Simulation summary

- Pb2CdTe3 (P-3m1): PET-OMat-S (machine-learned potential) energy of formation -0.4 eV/atom
- Ti2NbCN2 (P3m1): r2SCAN energy of formation -1.5 eV/atom
- tetragonal Ru2Ti3 (I4/mmm): PBE energy of formation -0.6 eV/atom
- tetragonal lead titanate: MACE-MPA-0 (machine-learned potential) (remark: doubtful: it relaxed to a cell whose proportions differ from the given one's by over 8%) energy of formation -2.5 eV/atom; vs experiment: formation enthalpy = -1194 kJ/mol (298 K, Kubaschewski's thermochemical tables)